Compound, Space group, System, Theory, Remark, Result, expt.
Bi2TaNbSe8, -, sheet, WC, -, vacuum work function 5.6 eV, -
dhcp potassium, -, -, DFT (PBE), -, average volume per atom 72 Å³/atom, K (Im-3m): volume 75.62 Å³/atom (diffraction)
monoclinic Al2In2GaP3As2, Pm, -, DFT-LDA, doubtful: it includes the strain energy of another functional's geometry, ΔE_mix vs. R3m In4GaP3As2 and R3m Al4GaP3As2 3.323 meV atom⁻¹, -
rutile-type chromium dioxide (100), -, 8.8 Å thin film, DFT (PBEsol), -, γ_surf 1.1 J m⁻², -
tetragonal Hf2SnSiO8, I-4m2, -, PBE0@PBE, -, calculated maximum gap around the Fermi energy 5.893 eV; calculated energy gap between occupied and unoccupied states 5.893 eV, -
α′-CoFe, -, "Zn at the Co position, 1 out of 16", PET-OMat-S (machine-learned potential), -, ΔE_sub 0.4 eV, -
monoclinic GaAl5Sb3As3, Pm, -, mBJ, -, me* 0.18 m0, -
trigonal Cd2SSe, P3m1, "Zn at the Cd position (next to 1 S and 3 Se), 1 out of 16", DFT (PBEsol), -, lattice constant a 4.198 Å; cell parameter along the c axis 13.69 Å; average nearest-neighbor distance at the 4-coordinate dopant site 2.429 Å; change in average atomic volume -1.443 %, -
monoclinic MgSnO2 (010), P21/m, 7.0 Å thin film, AM05, -, calculated band-gap energy 1.7 eV, -
monoclinic ZrTi2SnS8, P2, -, HSE06 hybrid DFT, doubtful: the cell's symmetry or starting geometry may have kept it from a lower structure, calculated lowest direct band-gap energy E_dir 0.871 eV, -
orthorhombic lithium orthosilicate (Li4SiO4), Cmcm, -, DFT (PBE), -, static k value 7, -
trigonal magnesium silicon nitride (MgSiN2), P3m1, "(11-20) slab, 9.3 Å thin film", DFT (PBE), -, E_vac − E_CBM 3.0 eV, -
tetragonal Si3Ge, P-4m2, -, DFT-LDA, -, Debye temperature (elastic) 537.6 K, -
monoclinic Co3ZnF8, P2/m, -, LDA+U, -, calculated band-gap energy 1.8 eV, -
alpha-molybdenum disilicide (110), -, 6.8 Å thin film, PET-MAD-S 1.6 (machine-learned potential), -, γ_surf 2.2 J m⁻², -
B4 magnesium oxide (11-20), -, 9.9 Å thin film, MACE-MPA-0+D3(BJ) (machine-learned potential), -, γ_surf 1.7 J m⁻², MgO (Fm-3m): mean surface energy 1 J/m² (298 K)
monoclinic MgZnO2 (010), C2/m, 6.0 Å thin film, DFT (PBEsol), -, γ_surf 1.9 J m⁻², -
NbSi3C4, P3m1, "(11-20) surface, 7.8 Å film", DFT (PBEsol), -, mean nearest-neighbour distance 1.863 Å; slab thickness between the outermost nuclei 6.615 Å; minimum nearest-neighbour distance 1.768 Å, -
monoclinic InGaSe2, C2/m, "isolated sheet, 3 ML", HSE06@PBE, -, calculated lowest direct band-gap energy E_dir 1.574 eV, -
rhombohedral Sb2SeTe2, R3m, "isolated sheet, 1-layer", PBE+D3(BJ), -, mean nearest-neighbour distance 2.947 Å; vertical height h between the lowest and highest atoms 7.285 Å; lattice constant a 4.160 Å, -
tetragonal AgCuIn4, I422, -, r2SCAN meta-GGA, -, average volume per atom 21 Å³/atom, -
monoclinic In5GaSe6, Cm, "isolated sheet, 1-layer", r2SCAN+D3(BJ), -, mean nearest-neighbour distance 2.594 Å; vertical height h between the lowest and highest atoms 5.421 Å; lattice constant a 3.970 Å; unit-cell edge length b 20.64 Å, -
rhombohedral WSiC2, R3m, -, PET-OMat-S (machine-learned potential), -, lowest optical phonon frequency at Γ (imaginary shown as negative) 145.9 cm-1, -
orthorhombic Mn2ZnS3, Immm, -, HSE03, not the ground state, magnetic moment 1.7 Bohr magnetons per atom, -